With r2SCAN, we obtain for HfAu₈ (I4/mmm) a density of 18.09 g/cm³, a mean distance to the nearest neighbour of 2.896 Å, a lattice constant a of 8.891 Å, a lattice constant c of 4.074 Å and a mean distance from the Au site to its 12 nearest neighbours of 2.941 Å. Calculations on BaCoC₂O₆ (R3̄m) (AFM stacking of FM (101̄1) layers) with r2SCAN yield a net magnetic moment of 0.00 μB per atom. Calculations on Al₃BAs₃Sb (Amm2) (under uniaxial strain of -3% in the [001] direction, other dimensions fixed) with r2SCAN yield a calculated band gap of 1.04 eV. With PBEsol, we obtain for Ce₂ZrO₆ (P3̄m1) a formation energy of -3.52 eV per atom. With PET-OMAD-S (machine-learned potential), we obtain for ScAuIn₅ (P4/mmm) (-2% [001] uniaxial strain) a volume of 22.8 Å³ per atom. Calculations on Sn₂SeTe (Pmn2₁) (+0.8% [100] uniaxial strain) with rev-vdW-DF2 yield a hole mass (harmonic mean over directions) of 0.258 m_e, an energy relative to the unstrained cell of 0.231 meV/atom and a uniaxial stress, positive in tension of 0.327 GPa. Calculations on BeCN₂ (I4̄2d) ((001) plane strained biaxially by +1.5%) with HSE06 yield a lattice constant a of 7.874 Å, a lattice constant c of 4.990 Å, a density of 2.105 g/cm³, a mean distance to the nearest neighbour of 1.347 Å, a shortest distance from C to its first shell of neighbours of 1.219 Å and a longest distance from C to its first shell of neighbours of 1.219 Å. With PET-OMat-S (machine-learned potential), we obtain for Mn5Zn (Cmmm) (remark: without LO-TO splitting) a highest zone-center phonon frequency of 278 cm⁻¹. Calculations on Y₃Fe₂B₂N₃ (I4/mmm) (treated as non-magnetic) with MS1 (remark: doubtful: it includes the strain energy of another functional's geometry) yield an energy relative to the ferromagnetic start of 362.9 meV per Fe atom. Calculations on antifluorite Rb2O (Fm-3m) (at 1.5 GPa) with DSH+SOC yield a calculated band gap of 4.54 eV. Calculations on PbHgSe₂ (I4̄2d) with r2SCAN yield a lowest optical phonon at the zone centre (negative if imaginary) of 17.30 cm⁻¹. Calculations on Au₉CuAg₂ (Cmmm) (pressurized to 16 GPa) with r2SCAN yield a density of states within about 0.4 eV of the Fermi level of 0.244 states/eV per atom. Calculations on CH₈N₄O₄Te (P1̄) ((100) plane strained biaxially by +2%) with SevenNet-0+D3(BJ) (machine-learned potential) yield an energy relative to the unstrained cell of 0.363 meV/atom and a mean in-plane stress, positive in tension of 0.274 GPa. With EAM (force field), we obtain for Co₄PdCu (P6̄) (-0.8% [112̄0] uniaxial strain) a volume of 11.9 Å³ per atom. With r2SCAN, we obtain for CrFe₃Te₄ (P4̄3m) a net magnetic moment of 1.47 μB per atom. Calculations on Y4PdPtN4 (Cmmm) with PBEsol yield a volume of 14.7 Å³ per atom. When Ga2TeSe2 (I41md) is measured, the volume is 28.26 Å³/atom (diffraction). With HSE06, we obtain for Ga₂TeSe₂ (P1) a volume of 27.8 Å³ per atom. Calculations on LaNi3PtIn6 (Amm2) with r2SCAN+rVV10 yield a formation energy of -0.41 eV per atom. With PBEsol, we obtain for SrPdBr₆ (R3̄) (-1% [11̄00] uniaxial strain) an energy relative to the unstrained cell of 0.165 meV/atom and a uniaxial stress, positive in tension of -0.171 GPa. With TASK, we obtain for Ba₂Si₃O₈ (P2₁) ((001) plane strained biaxially by -1.5%) (remark: doubtful) a hole mass (harmonic mean over directions) of 6.356 m_e. Calculations on C₁₈H₁₄O₂Se₂ (P1̄) with r2SCAN+D3(BJ) yield a volume of 10.6 Å³ per atom. Calculations on Hf3W2C2N3 (R3m) with MACE-MPA-0 (machine-learned potential) yield a volume of 11.3 Å³ per atom. Calculations on Li₂MgY₃S₆ (C2/m) (sheared by +0.75% between the [001] and [010] axes) with r2SCAN yield a mean distance to the nearest neighbour of 2.672 Å, a shortest distance from S to its first shell of neighbours of 2.637 Å and a longest distance from S to its first shell of neighbours of 2.771 Å. Calculations on Sn₂CrTe₂F₂ (P4̄m2) with PBEsol (remark: not the ground state) yield a density of 6.210 g/cm³, a mean distance to the nearest neighbour of 2.562 Å, a lattice constant a of 3.999 Å, a lattice constant c of 9.745 Å and a mean distance from the Cr site to its 4 nearest neighbours of 2.657 Å. With r2SCAN+D3(BJ), we obtain for C₁₆H₁₅ (P1̄) (remark: without LO-TO splitting) a highest zone-center phonon frequency of 3170 cm⁻¹. Calculations on C₆H₆N₂O₂Se (P1̄) with M05-2X yield a calculated band gap of 6.13 eV. With HSE06+D3(BJ), we obtain for Ta₂SnS₆ (P1) (P1 atomic arrangement) (remark: doubtful: it includes the strain energy of another functional's geometry) a formation energy of -0.90 eV per atom. With PET-OMat-S (machine-learned potential), we obtain for NaYCo₄O₈ (F4̄3m) ((001) plane strained biaxially by -1%) an energy relative to the unstrained cell of 0.415 meV/atom and a mean in-plane stress, positive in tension of -0.747 GPa. With vdW-DF, we obtain for Ba₂IrNiO₆ (Fm3̄m) a net magnetic moment of 0.50 μB per atom. Calculations on K₃NaAu₂Sb₂ (Pm) with HSE06 yield a mean electron effective mass of 0.28 electron masses. With r2SCAN, we obtain for Dy2Pt5Si2 (P4/mmm) a formation energy of -1.13 eV per atom. With MACE-MPA-0 (machine-learned potential), we obtain for B20 CrGe ((001) biaxial strain, ε∥ = -3%, ε⊥ = 0) an energy relative to the unstrained cell of 29.48 meV/atom and a mean in-plane stress, positive in tension of -12.52 GPa.